DFT results

Li2SnV2O6 (Pnma); r2SCAN+U; net magnetization 0.00 μ_B/atom
La18InSn4VO36 (P3); hybrid DFT (HSE06); calculated energy gap including spin-orbit interaction 1.35 eV
Sr3Nb6F20 (P-3c1); DFT (r2SCAN); crystal density 4.31 g cm⁻³; signed distance to the hull of all other phases (positive above) 29 meV per atom; E_coh 5.45 eV per atom
ordered Ba2Sn0.5Ge0.5 (P21/m); DFT (r2SCAN); V/N 41.8 Å^3/atom
LiMgCd2InS5 (Pm); r2SCAN+rVV10; net magnetization 0.00 μ_B/atom
MgRuRhIrGeSi (Pnma), (001) surface; DFT (r2SCAN) (remark: on (001), with the saddle 0.11 eV below the gas); activation barrier E_a for dissociative adsorption of H2O(g) calculated with the r2SCAN functional 0.00 eV
NiAs-type MgTe (P63/mmc); DD-RSH-CAM; calculated fundamental gap at the DD-RSH-CAM level 1.68 eV; vs experiment: MgTe (F-43m): band gap = 3.6 eV
Cd2BeSe3 (Cmc21); r2SCAN+rVV10; bulk modulus B 62 GPa
MoIn15Al16Sb32 (P-42m); r2SCAN+rVV10; V/N 31.6 Å^3/atom
lautite (CuAsS); hybrid DFT (HSE06); enthalpy of formation -0.26 eV per atom; vs experiment: formation enthalpy = -64.3 kJ/mol, or -0.222 eV per atom (at 298 K, by electromotive force measurements)
Bi4FeAl3O12 (R3c); r2SCAN+U; V/N 11.5 Å^3/atom
stannite-type Cu2CdSiTe4, H interstitial defect; r2SCAN, against HSE06's band edges; donor depth below E_c 0.78 eV; E_A − E_V 0.50 eV; min(E_T − E_V, E_C − E_T) for the deepest defect level 0.50 eV; formation energy of interstitial H⁺ with the Fermi level at the valence band maximum 1.29 eV
HfTi2SbN2 (P63/mmc), (10-12) surface; DFT (r2SCAN); surface energy σ 1.19 J/m2
YAl7Cr8Sb8O48 (Cmm2); r2SCAN+U; shear modulus of elasticity 107 GPa; Young's modulus E 278 GPa
BiGeTe3 (R-3); optB86b-vdW; enthalpy of formation -0.14 eV per atom
YPd6O8 (Fm-3m); DFT (r2SCAN) (remark: the magnetic order is undecided); maximum local magnetic moment 0.07 μ_B; magnetization 0.04 T; magnitude of the spin polarisation P at the Fermi energy 42 %; energy of the lowest non-ferromagnetic order relative to the ferromagnetic state 1 meV per magnetic atom